Simulation summary

cubic sodium tetraselenophosphate
functional: DFT (LDA)
cell volume per atom: 22.6 Å³/atom

Pt₂ThSi₂ (P4/nmm), (001) in-plane biaxial strain of -3%
functional: DFT-PBEsol
cell volume per atom: 17.2 Å³/atom

cesium aluminate (Fd3̄m)
functional: MACE-MPA-0 (machine-learned potential)
cell volume per atom: 17.3 Å³/atom
experiment: volume 16.60 Å³/atom (diffraction)

MgZnO2 (R3m)
functional: DFT-PBEsol
cell volume per atom: 11.9 Å³/atom

H₂HfTeO₆ (R3̄)
functional: DFT-PBE
cell volume per atom: 9.3 Å³/atom

ordered Si₀.₅Sn₀.₅ (Fm3̄m)
functional: GFN1-xTB (tight binding)
cell volume per atom: 19.6 Å³/atom

4H-zinc sulfide (P6₃mc), (0001) in-plane biaxial strain of -1.6%
functional: PET-OMat-S+D3(BJ) (machine-learned potential)
cell volume per atom: 19.0 Å³/atom
experiment: unstrained ZnS (4-layer polytype, P63mc): volume 19.81 Å³/atom (diffraction)

ZnCa₄O₅ (I4/mmm), +0.8% uniaxial strain parallel to [001]
functional: PET-OMat-S (machine-learned potential)
cell volume per atom: 13.5 Å³/atom

Ba3SrRu2O9 (P-3m1)
functional: DFT-r2SCAN
remark: doubtful: the cell isn't fully relaxed
cell volume per atom: 14.5 Å³/atom

BiGaMn₆ (P6̄m2), +0.8% uniaxial strain parallel to [0001]
functional: DFT-PBE
cell volume per atom: 13.6 Å³/atom

MgZn3S4 (P3m1), +3% biaxial strain in the (0001) plane
functional: DFT-PBEsol
cell volume per atom: 20.8 Å³/atom

TaGeSi (I4mm)
functional: RPBE
cell volume per atom: 15.9 Å³/atom

Ca3AsCl3 (Pm-3m)
functional: PET-MAD-S 1.6 (machine-learned potential)
cell volume per atom: 27.1 Å³/atom

cupric oxide (Cmce)
functional: r2SCAN+rVV10
cell volume per atom: 9.9 Å³/atom
experiment: CuO (C2/c): volume 10.11 Å³/atom (diffraction)

AlGaIn₂O₆ (P6̄m2), under an applied pressure of 8 GPa
functional: SevenNet-l3i5 (machine-learned potential)
cell volume per atom: 11.1 Å³/atom

ordered Ge₀.₇₅Si₀.₂₅ (P4̄m2), (100) in-plane biaxial strain of -2%
functional: DFT-PBEsol
cell volume per atom: 21.5 Å³/atom

Hf₃SnPb₂O₉ (P3̄m1)
functional: r2SCAN+rVV10
cell volume per atom: 14.0 Å³/atom

SnOS (P2₁3)
functional: DFT-PBE
cell volume per atom: 16.3 Å³/atom

TaMo2N3 (P-3m1), at 9 GPa
functional: PET-OMat-S (machine-learned potential)
remark: doubtful: it relaxed to a cell whose proportions differ from the given one's by over 8%
cell volume per atom: 10.1 Å³/atom

WHfO₅ (I4mm)
functional: DFT-r2SCAN
cell volume per atom: 19.2 Å³/atom

Cd2PtZn (P4/mmm), -2.4% biaxial strain in the (001) plane
functional: MACE-MPA-0 (machine-learned potential)
cell volume per atom: 17.9 Å³/atom

WSnO₅ (Pm)
functional: SevenNet-l3i5 (machine-learned potential)
cell volume per atom: 14.3 Å³/atom

BiSc₂O₄Cl (P4/mmm)
functional: rev-vdW-DF2
cell volume per atom: 17.8 Å³/atom

ordered Ge₀.₅Si₂.₅N₄ (Pm)
functional: PET-OMat-S (machine-learned potential)
cell volume per atom: 10.9 Å³/atom

MoW₆ (Fmmm), (010) in-plane biaxial strain of -2%
functional: DFT-r2SCAN
cell volume per atom: 15.4 Å³/atom

K2SeOF4 (Cmcm)
functional: DFT-r2SCAN
cell volume per atom: 16.1 Å³/atom

InAlAsBi (Pmm2), (100) in-plane biaxial strain of -3%
functional: PET-MAD-S 1.6+D3(BJ) (machine-learned potential)
cell volume per atom: 28.5 Å³/atom

cubic perovskite BiAlO₃ (Pm3̄m)
functional: DFT-PBEsol
cell volume per atom: 10.6 Å³/atom

HgCsAs₃O₆ (R3)
functional: DFT-PBEsol
cell volume per atom: 20.0 Å³/atom

Cu₂Sc (I4/mmm), under an applied pressure of 15 GPa
functional: DFT-PBEsol
cell volume per atom: 13.1 Å³/atom

MnKP (P4/nmm)
functional: PET-OMat-S (machine-learned potential)
remark: not the ground state
cell volume per atom: 25.8 Å³/atom
experiment: volume 23.36 Å³/atom (diffraction)

Pt₃PdGe₄ (Pm), (010) in-plane biaxial strain of +2.25%
functional: PET-OMAD-S (machine-learned potential)
cell volume per atom: 16.3 Å³/atom